First-principles data

Formula & Symmetry & Case & Theory & Remark & Theoretical bandgap [eV] & measured \\
\hline
Ba$_{3}$Cl$_{3}$P & Pm$\bar{3}$m & - & HSE06 hybrid DFT & - & 1.52 & - \\
AuCo$_{2}$Zr$_{2}$ & Immm & - & r2SCAN meta-GGA & - & 0.00 & - \\
HRbS & R3m & - & PBEsol+D3(BJ)+SOC & - & 2.91 & - \\
Y3CuZn2Al3 & P-62m & - & DFT (PBEsol) & - & 0.00 & - \\
In$_{2}$SSe$_{2}$ & Cc & - & HSE06 hybrid DFT & - & 1.95 & - \\
CaN$_{2}$Zr & R$\bar{3}$m & pressurized to 8 GPa & M06-SX & - & 1.61 & - \\
CaP$_{4}$Pd$_{2}$ & I4/mmm & - & HISS & - & 0.00 & - \\
SrZnIn2Sn & I4mm & - & HSE06 hybrid DFT & - & 0.00 & - \\
2H-YCuO2 & P63/mmc & -1.6% uniaxial strain along [0001] & r2SCAN+D3(BJ)-ATM & - & 2.92 & unstrained YCuO2 (phase not stated): optical gap = 3.5 eV \\
HP1-SiS2 & P21/c & at 2 GPa & HSE06+D3 & - & 3.90 & - \\
ordered Ba$_{0.5}$Sr$_{0.5}$Mg$_{2}$As$_{2}$ & C2/m & - & HSE06 hybrid DFT & - & 1.81 & - \\
ordered Ga$_{2.5}$Al$_{0.5}$NSb$_{2}$ & P3m1 & - & HISS & doubtful & 0.21 & - \\
IrPd$_{7}$ & Fm$\bar{3}$m & - & HSE06 hybrid DFT & - & 0.00 & - \\
vacancy-ordered double perovskite Br$_{6}$Cs$_{2}$Zr & Fm$\bar{3}$m & in the unit cell of Rb$_{2}$ZrBr$_{6}$ & r2SCANh & - & 3.80 & Br6Cs2Zr (Fm-3m): optical gap = 3.76 eV (nanostructure, UV-visible absorption onset) \\
Ta2NbIr & P42/mmc & - & WC & - & 0.00 & - \\
PtRuW & P4/nmm & - & HISS+SOC & - & 0.00 & - \\